crystal	space group	functional	shear modulus G [GPa]	Young's modulus E [GPa]	experiment
Zr2Ti2N3	C2/m	r2SCAN	128	321	-
nickel niobium molybdenum oxide Ni8Nb15MoO48	P1, no. 1	r2SCAN+U	76	199	-
vanadium sulfide VS	P1, no. 1	r2SCAN+rVV10	50	127	-
calcium gadolinium oxide CaGd2O4	Fd-3m, no. 227	r2SCAN	46	122	-
BiK2TeS	P-1, no. 2	r2SCAN+rVV10	6	15	-
lithium manganese oxide LiMnO4	Cmcm, no. 63	r2SCAN	23	56	-
lanthanum nickel tin hydride LaNiSnH2	P63/mmc, no. 194	r2SCAN	53	131	-
thallium erbium zinc sulfide TlErZnS3	Cmcm, no. 63	r2SCAN	14	36	-
strontium vanadium nitride SrVN2	P4/nmm, no. 129	r2SCAN+rVV10	50	133	-
indium molybdenum oxide In6MoO12	R-3, no. 148	r2SCAN	68	179	-
platinum tin silicide Pt5SnSi	P4/mmm, no. 123	r2SCAN	78	209	-
W4ReAlSi4	P4/nmm	r2SCAN	171	418	-
SrSbF7	P-1	r2SCAN	14	37	-
GeS	Ama2, no. 40	r2SCAN+rVV10	15	38	-
barium zirconium nitride BaZr2N3	P-3m1, no. 164	r2SCAN	115	280	-
BaNaTeF	P4/nmm, no. 129	r2SCAN	18	47	-
cesium protactinium phosphide CsPa2P3	P-3m1, no. 164	r2SCAN	30	77	-
sodium dysprosium technetium oxide Na2DyTcO6	P21/c, no. 14	r2SCAN	61	152	-
gadolinium iridium tantalum oxide Gd8IrTa7O32	C2, no. 5	r2SCAN	74	191	-
Rb-Ba-Au compound Rb2BaAu4	Immm, no. 71	r2SCAN	9	24	-
lanthanum nickel oxide La2Ni2O5	C2/c, no. 15	r2SCAN+U	41	112	-
CsZr2As2N	I4/mmm	r2SCAN	28	73	-
cubic Sc2O3	Ia-3	r2SCAN+rVV10	87	226	shear modulus = 90.5 GPa (on a polycrystal), Young's modulus = 220 GPa (cubic, 293 K)
nickel tin germanide Ni2SnGe	Pmmn, no. 59	r2SCAN	40	110	-
Hf3KO2N2	R-3m, no. 166	r2SCAN+rVV10	96	243	-
indium tungsten oxide In6WO12	R-3, no. 148	r2SCAN	70	184	-
BaMn4FeGeP2	P4/mmm	r2SCAN	29	75	-
CsIn4As3S2	P-4m2	r2SCAN+rVV10	22	57	-
WGa2Zn3Li6S12	P222, no. 16	r2SCAN	17	45	-
Ti3CO2	Fddd, no. 70	r2SCAN	133	334	-
Ba4InC6H4	P-3m1, no. 164	r2SCAN+rVV10	41	101	-
Tl2TeCl6	Fm-3m, no. 225	r2SCAN+rVV10	10	27	-